{"compound": "Hf2ZrTi7Zn10", "space_group": "I4mm", "method": "HSE06", "theoretical band-gap energy [eV]": 0.00}
{"compound": "pseudobrookite MgTi2O5", "system": "Sb at the Ti position, 1 in every 12 substituted", "method": "r2SCAN", "unit-cell edge length a [Å]": 3.755, "lattice parameter b [Å]": 9.751, "length of lattice vector c [Å]": 10.04, "average nearest-neighbor distance at the 6-coordinate dopant site [Å]": 1.982, "atomic volume change ΔΩ/Ω0 [%]": 1.277}
{"compound": "Sr2Ag3In6", "space_group": "P31m", "system": "neutral In vacancy (10-fold site), 33-atom cell, from the pure elements", "method": "r2SCAN+D3(BJ)", "remark": "doubtful: it includes the strain energy of another functional's geometry", "defect formation energy [eV]": 1.39}
{"compound": "Cu2Sb2S5", "system": "Ti at the Sb position in a sheet, 1 in every 8 substituted", "method": "r2SCAN", "remark": "doubtful: the cells may differ in a second way, such as a distortion that only some of them made, so their differences needn't come from the stated change", "unit-cell edge length a [Å]": 3.750, "lattice parameter b [Å]": 6.200, "height difference Δz between the highest and lowest atoms [Å]": 6.223, "change in the in-plane area per atom [%]": -0.844}
{"compound": "Zr4Sb2AsP", "space_group": "P-3m1", "method": "PBEsol", "bulk modulus B [GPa]": 121}
{"compound": "BaSiS3", "space_group": "C2/m", "method": "PBEsol", "median energy of optical excitations [eV]": 6.354}
{"compound": "InGaBP3", "space_group": "Cm", "method": "PET-OMAD-S+D3(BJ) (machine-learned potential)", "bulk modulus B [GPa]": 98}
{"compound": "luzonite (Cu3AsS4)", "system": "Hg at the Cu position (site 1 of 2), 1 in every 15 substituted", "method": "mBEEF", "average DOS within approximately ±0.4 eV of the Fermi level [states/eV per atom]": 0.218}
{"compound": "MgZn3O4(100)", "space_group": "I4/mmm", "system": "10.6 Å thick film", "experiment": "MgZn3O4 (alloy, P63mc): band gap = 3.83 eV (film, optical absorption)", "method": "HSE06", "theoretical minimum direct band gap [eV]": 3.268}
{"compound": "NbMoN2", "space_group": "Pmma", "system": "neutral Mo vacancy, 32-atom supercell, elemental reference states", "method": "PBEsol", "defect formation energy [eV]": 1.71}
{"compound": "NaCa3RuO6", "space_group": "R-3c", "method": "PBE0", "remark": "not the ground state", "theoretical width of the largest electronic gap close to EF [eV]": 3.220, "theoretical E_LUMO − E_HOMO [eV]": 3.220, "maximum site-projected spin moment [Bohr magnetons]": 1.841}
{"compound": "Y4AsTe3", "space_group": "I4/mmm", "method": "PET-OMat-S (machine-learned potential)", "cell volume per atom [Å3/atom]": 28.4}
{"compound": "SrCa3Au6Ag2", "space_group": "F222", "method": "r2SCAN", "cell volume per atom [Å3/atom]": 23.5}
{"compound": "modified spinel Zn2SiO4", "system": "Ge at the Si position, 1 in every 4 substituted", "experiment": "undoped Zn2SiO4 (willemite, R-3): band gap = 5.4 eV", "method": "HSE06", "theoretical width of the largest electronic gap close to EF [eV]": 3.808, "theoretical E_LUMO − E_HOMO [eV]": 3.808}
{"compound": "Na4TlI5(001)", "space_group": "Immm", "system": "11.5 Å thick film", "method": "HSE06", "theoretical band-gap energy [eV]": 3.66}
{"compound": "Y2Cu6Al", "space_group": "P-3m1", "system": "(10-10) surface, 13.9 Å film", "method": "PBEsol", "γ_surf [J/m2]": 1.42}
{"compound": "Cr2O3", "system": "slab cut parallel to the (010) plane, approx. thickness 8 Å, V instead of the outermost Cr", "method": "HSE06", "remark": "doubtful: this k-mesh is coarse for a metal", "vacuum work function [eV]": 4.79}
{"compound": "Ba2BiTaO6", "space_group": "R-3", "system": "Al substituting for Ta, 1 in 4", "experiment": "Ba2BiTaO6 (R-3): band gap = 3.2 eV (film, 40 nm, optical absorption)", "method": "HSE06", "theoretical width of the largest electronic gap close to EF [eV]": 1.640, "theoretical E_LUMO − E_HOMO [eV]": 1.021}
{"compound": "Li4Ca3Si2N6", "space_group": "C2/m", "system": "neutral N vacancy (4-fold site), 30-atom supercell, elemental reference states", "method": "r2SCAN+D3(BJ)", "remark": "doubtful: it includes the strain energy of another functional's geometry", "defect formation energy [eV]": 4.80}
{"compound": "NbWB", "space_group": "Cmcm", "method": "BEEF-vdW", "remark": "doubtful: it includes the strain energy of another functional's geometry", "formation energy [eV atom⁻¹]": -0.53}
{"compound": "Mg3Pd", "space_group": "P63/mmc", "system": "(11-20) surface, 9.2 Å film", "method": "PBEsol", "vacuum work function [eV]": 3.86}
{"compound": "anti-CdI2-type Ta2C", "system": "Sn at the Ta position, 1 in every 18 substituted", "method": "r2SCAN", "unit-cell edge length a [Å]": 3.113, "length of lattice vector c [Å]": 4.973, "average nearest-neighbor distance at the 3-coordinate dopant site [Å]": 2.429, "atomic volume change ΔΩ/Ω0 [%]": 0.776}
{"compound": "CaAg2GeS4", "space_group": "I222", "method": "r2SCAN+D3(BJ)", "directional harmonic mean hole mass ⟨1/mh*⟩⁻¹ [m0]": 0.397}
{"compound": "Al4NPAs2", "space_group": "I-42m", "method": "r2SCAN", "formation energy [eV atom⁻¹]": -0.75}